{"formula": "V₅Mg", "sg": "Cmmm", "xc": "r2SCAN+D3(BJ)-ATM", "mean atomic volume [Å3/atom]": 14}
{"formula": "ordered ZrS₁.₅Te₀.₅", "sg": "P3m1", "case": "-1% biaxial strain in the (0001) plane", "xc": "rVV10", "mean atomic volume [Å3/atom]": 25}
{"formula": "W₂MnCo₃Ga₂", "sg": "I4mm", "xc": "MACE-MPA-0 (machine-learned potential)", "mean atomic volume [Å3/atom]": 13}
{"formula": "gamma-TaNO", "case": "+1.2% biaxial strain in the (100) plane", "experiment": "unstrained TaNO (C2/m): volume 13.51 Å³/atom (diffraction)", "xc": "DFT-PBEsol", "mean atomic volume [Å3/atom]": 14}
{"formula": "TiRuCN", "sg": "I4̄m2", "xc": "DFT-PBEsol", "mean atomic volume [Å3/atom]": 10}
{"formula": "ScLaPt₂Al₂", "sg": "P3̄m1", "xc": "r2SCAN+SOC", "mean atomic volume [Å3/atom]": 20}
{"formula": "TaPd", "sg": "P4/nmm", "case": "+0.8% uniaxial strain along [100]", "xc": "SevenNet-0 (machine-learned potential)", "mean atomic volume [Å3/atom]": 17}
{"formula": "Hf₃WAl₂", "sg": "P3̄m1", "xc": "MACE-MPA-0 (machine-learned potential)", "mean atomic volume [Å3/atom]": 18}
{"formula": "BiSb₃STe₅", "sg": "Pm", "case": "+1.2% uniaxial strain along [001]", "xc": "rev-vdW-DF2", "mean atomic volume [Å3/atom]": 33}
{"formula": "In₂O", "sg": "P6₃mc", "xc": "DFT-HSE06", "mean atomic volume [Å3/atom]": 20}
{"formula": "CaMgSe₂", "sg": "Cmcm", "xc": "SevenNet-0+D3(BJ) (machine-learned potential)", "mean atomic volume [Å3/atom]": 25}
{"formula": "defect chalcopyrite MnGa₂Se₄", "case": "-2.4% biaxial strain in the (001) plane", "experiment": "unstrained MnGa2Se4 (I-4): volume 24.76 Å³/atom (diffraction)", "xc": "DFT (LDA)", "mean atomic volume [Å3/atom]": 23}